Simulation summary

| formula | space group | system | functional | remark | result | experiment |
|---|---|---|---|---|---|---|
| Mg3CdZn2Se6 | Cm | Cl substituting for Se (site 2 of 6), 1 in 18 | DFT-HSE06 | - | calculated largest gap near EF 2.290 eV; calculated HOMO-LUMO gap 0.000 eV | - |
| Ag2H2OFI | P21 | - | DFT-HSE06 | doubtful | calculated largest gap near EF 2.806 eV; calculated HOMO-LUMO gap 2.806 eV | - |
| brownmillerite Sr2In2O5 | Ima2 | - | DFT-HSE06 | - | calculated largest gap near EF 2.355 eV; calculated HOMO-LUMO gap 2.355 eV | - |
| SiC | P3m1 | - | DFT-r2SCAN | - | calculated largest gap near EF 2.122 eV; calculated HOMO-LUMO gap 2.122 eV | SiC (6H, P63mc): band gap 2.86 eV (300 K) |
| ZrMoO5 | C2/c | nitrogen at the oxygen position (site 2 of 3), 10% N substitution | SCAN0 | doubtful | calculated largest gap near EF 3.205 eV | - |
| K4AuCuAs2 | C2/m | Sr substituting for K, 1 in 16 | DFT-HSE06 | - | calculated largest gap near EF 1.492 eV; calculated HOMO-LUMO gap 0.000 eV | - |
| Na2TlFeO4 | P2/m | - | DFT-HSE06 | - | calculated largest gap near EF 2.606 eV; calculated HOMO-LUMO gap 2.606 eV; maximum local spin moment 4.192 μ_B | - |
| Hg2TeBr3 | P21/c | neutral tellurium vacancy, supercell of 24 atoms | HSE06+D3(BJ) | - | calculated largest gap near EF 2.511 eV; calculated HOMO-LUMO gap 2.511 eV | undoped Hg2TeBr3 (P21/c): band gap 2.03 eV (optical absorption edge) |
| Mg3CdZn2S6 | Cm | sodium at the magnesium position (site 1 of 3), site fraction 1/9 | DFT-PBEsol | - | calculated largest gap near EF 2.108 eV; calculated HOMO-LUMO gap 0.000 eV | - |
| Cd3HgS4 | P-43m | silver at the cadmium position, site fraction 1/12 | DFT-HSE06 | - | calculated largest gap near EF 1.463 eV; calculated HOMO-LUMO gap 0.000 eV | - |
| Mg2ScSbO6 | R3 | neutral antisite antimony on the magnesium sublattice (site 2 of 2), supercell of 40 atoms | DFT-HSE06 | - | calculated largest gap near EF 3.284 eV; calculated HOMO-LUMO gap 0.000 eV | - |
| MgAg2GeO4 | I-4 | - | DFT-HSE06 | - | calculated largest gap near EF 1.992 eV; calculated HOMO-LUMO gap 1.992 eV | - |
| TlGaF6 | R-3 | aluminum at the gallium position, site fraction 1/4 | DFT-PBEsol | - | calculated largest gap near EF 2.882 eV; calculated HOMO-LUMO gap 2.882 eV | - |
| BaLaCuS3 | Pnma | zinc at the copper position, site fraction 1/8 | AM05 | - | calculated largest gap near EF 1.030 eV; calculated HOMO-LUMO gap 0.000 eV | - |
| InAl3N4 | Cmmm | neutral N vacancy (next to 4 Al and 2 In), 32-atom cell | DFT-HSE06 | - | calculated largest gap near EF 3.095 eV; calculated HOMO-LUMO gap 0.000 eV | - |
| Lu2ScAlO6 | C2/m | neutral antisite aluminum on the scandium sublattice, supercell of 40 atoms | HSE03 | - | calculated largest gap near EF 5.353 eV; calculated HOMO-LUMO gap 5.353 eV | - |
| Zn2GeSiN4 | Pm | neutral antisite silicon on the germanium sublattice, supercell of 32 atoms | DFT-HSE06 | - | calculated largest gap near EF 2.234 eV; calculated HOMO-LUMO gap 2.234 eV | - |
| Ca3AsP2 | P-62m | - | SCAN+rVV10 | - | calculated largest gap near EF 0.538 eV; calculated HOMO-LUMO gap 0.538 eV | - |
| CdZn7SeTe7 | Pm | neutral tellurium vacancy (site 1 of 7), supercell of 32 atoms | DFT-HSE06 | - | calculated largest gap near EF 1.201 eV; calculated HOMO-LUMO gap 1.201 eV | - |
| VSe | Cmcm | Ta substituting for V, 1 in 16 | PBEsol0 | - | calculated largest gap near EF 2.008 eV; calculated HOMO-LUMO gap 2.008 eV; total spin moment per cell 0.000 μ_B; maximum local spin moment 2.611 μ_B | - |
| Fr3LuF6 | I4/m | neutral fluorine vacancy (4-fold site), supercell of 30 atoms | DFT-r2SCAN | - | calculated largest gap near EF 4.102 eV; calculated HOMO-LUMO gap 0.418 eV | - |
| CsRbAuP | Amm2 | neutral gold vacancy, supercell of 32 atoms | r2SCAN0 | doubtful | calculated largest gap near EF 1.076 eV; calculated HOMO-LUMO gap 1.076 eV | - |
| In2Ge2O7 | Fd-3m | arsenic at the oxygen position (4-fold site), site fraction 1/28 | DFT (LDA) | - | calculated largest gap near EF 0.336 eV; calculated HOMO-LUMO gap 0.182 eV | undoped In2Ge2O7 (C2/m): band gap 4.43 eV |
| NaScP2S6 | Fdd2 | zirconium at the scandium position, site fraction 1/4 | DFT-HSE06 | - | calculated largest gap near EF 2.213 eV; calculated HOMO-LUMO gap 1.335 eV; total spin moment per cell 1 μ_B; maximum local spin moment 0.535 μ_B | - |